GGA-PBEsol run on tetragonal hafnium diantimonide (HfSb₂) [I4/mcm] finished: bulk elastic modulus = 100 GPa
BLYP run on tetragonal Na₃BrI₂ (110) [I4/mmm], 15.7 Å thick film finished: ionisation energy = 5.8 eV
MACE-MPA-0 (machine-learned potential) run on monoclinic Y₆AsSb₅ [C2/m] finished: lowest ω_opt(Γ) (< 0 if imaginary) = 68.50 cm-1
r2SCAN+rVV10 run on CoAgAl2 [I-4m2], (100) surface, 7.3 Å film finished: electron work function = 4.3 eV
evGW@r2SCAN run on CaIrO3-type magnesium metagermanate finished: calculated widest band gap in the vicinity of the Fermi level = 6.020 eV, calculated energy gap between occupied and unoccupied states = 6.020 eV [measured: MgGeO3 (Pbca): optical gap = 5.68 eV (polycrystal, 295 K, diffuse reflectance)]
GGA-PBEsol run on trigonal BaZrPd₂Sb₂ [P3̄m1] finished: formation enthalpy = -0.9 eV/atom
LDA run on cubic potassium tantalate, W atom occupying a Ta lattice site, 1 out of 8 finished: calculated widest band gap in the vicinity of the Fermi level = 1.628 eV, calculated energy gap between occupied and unoccupied states = 0.000 eV [measured: KTaO3 (Pm-3m): band gap = 3.5 eV (n-type)]
mTASK run on Zr2Pt2SSe7 [P3m1], P substituting for Se (site 3 of 7), 1 in 21 finished: density of states within about 0.4 eV of the Fermi energy = 0.119 states/eV per atom
BLYP run on monoclinic CaVO₂ [C2/m] finished: maximum atom-resolved spin moment = 2.358 Bohr magnetons
r2SCAN+D3(BJ)-ATM run on monoclinic V₇Mo₂ (100) [C2/m], 4.5 Å thick film finished: density of states within about 0.2 eV of the Fermi energy = 1.023 states/eV per atom
r²SCAN run on monoclinic Ag₃Sn₄ (001) [C2/m], 16.6 Å thick film finished: electron work function = 4.2 eV
MACE-MPA-0 (machine-learned potential) run on tetragonal PtPd₃Au₂ (101) [P4/mmm], 13.6 Å thick film finished: surface energy per unit area = 1.4 J m⁻²
SevenNet-l3i5 (machine-learned potential) run on orthorhombic ordered LaP₀.₂₅As₀.₇₅ [Cmmm] finished: G_H = 33.79 GPa, VRH-averaged elastic modulus E = 86.81 GPa, Poisson's ratio from the Hill-averaged bulk and shear moduli = 0.285, longitudinal acoustic velocity (polycrystalline average) = 4.407 km/s, speed of sound (shear waves, polycrystal) = 2.418 km/s, Debye characteristic temperature from elastic data = 260.8 K
GGA-PBEsol run on KLiS, thin (100)-oriented layer, approximately 13 Å thick finished: cell length a = 4.269 Å, b-axis length = 6.910 Å, average nearest-neighbor distance = 2.635 Å, thickness between the outermost atoms = 10.83 Å
GGA-PBEsol run on tetragonal Pd₈Al (001) [I4/mmm], 5.8 Å thick film finished: density of states within about 0.2 eV of the Fermi energy = 1.269 states/eV per atom
GGA-PBEsol run on orthorhombic CoNiSi [Pnma], Cr atom occupying a Si lattice site, 1 out of 8 finished: substitution energy = 2.2 eV
HSE run on trigonal LaRuSbO₆ (112̄0) [P312], 10.5 Å thick film finished: magnetization M = 0.1 μ_B/atom
N12 run on rhombohedral IrPt₃Sb₈ [R3̄], Bi atom occupying a Sb lattice site (next to 3 Pt and 1 Sb), doped with 12.5% bismuth (remark: doubtful) finished: density of states within about 0.4 eV of the Fermi energy = 0.395 states/eV per atom
WC run on monoclinic calcium metavanadate (CaV₂O₆) [C2/c], (110)-oriented surface, 14.0 Å thick film (remark: doubtful: it includes the strain energy of another functional's geometry) finished: surface energy per unit area = 0.4 J m⁻²
r²SCAN run on CaTl2I4 [C2/m], (100) surface, 13.0 Å film (remark: doubtful: the cells may differ in a second way, such as a distortion that only some of them made, so their differences needn't come from the stated change) finished: ionisation energy = 6.1 eV
rVV10 run on PtPd3Se8 [C2/m], sheet, 2 layers finished: density of states within about 0.2 eV of the Fermi energy = 0.413 states/eV per atom
optPBE-vdW run on rhombohedral Ti₃WRu₄ [R3̄m], neutral vacancy on the Ru sublattice (next to 7 Ti and 1 W), 32-atom simulation cell, with respect to the elemental phases (remark: doubtful: it includes the strain energy of another functional's geometry) finished: formation energy = 1.4 eV
GGA-PBEsol run on Ba3SrPd4Te4 [C2] finished: ΔH_mix relative to BaPdTe (I41md) and SrPdTe (I41md) = 4.268 meV/atom
PET-OMAD-S (machine-learned potential) run on orthorhombic K₂Ag₂GeSe₄ (010) [Fddd], 13.7 Å thick film finished: surface energy per unit area = 0.2 J m⁻²
GGA-PBEsol run on rhombohedral Rh₃Al₄ (0001) [R3̄m], 6.7 Å thick film finished: surface energy per unit area = 1.7 J m⁻²
r²SCAN run on cadmium telluride (CdTe), Ni atom occupying a Cd lattice site, 1 out of 16 finished: cell length a = 6.514 Å, doped-site bond distance d_avg, averaged over the 4 nearest neighbours = 2.568 Å, relative change in volume per atom = -2.224 %
r²SCAN run on rhombohedral cesium calcium iodide (CsCaI₃) [R3̄c], (101̄0)-oriented surface, 10.0 Å thick film finished: ionisation energy = 6.3 eV
r²SCAN run on tetragonal HfMoO₄ [I4₁/amd] finished: electron effective mass = 1.03 m_0
HSE run on tetragonal Ta₄Cr₃WN₄ [I4mm] finished: speed of sound (shear waves, polycrystal) = 3.876 km/s, Debye characteristic temperature from elastic data = 571.2 K
GGA-PBEsol run on tetragonal ordered Zr₀.₅Ti₀.₅NH [P4mm] finished: reflectance at 589 nm = 38.02 %, k at 589 nm = 0.731, refractive index at 193 nm = 2.666, k at 193 nm = 2.124
GGA-PBEsol run on triclinic KAgReBrCl₅ [P1] finished: formation enthalpy = -0.9 eV/atom
HSE run on rhombohedral MgSc₂Hf [R3̄m], neutral Sc antisite on the Hf site, 36-site supercell finished: density of states within about 0.4 eV of the Fermi energy = 0.835 states/eV per atom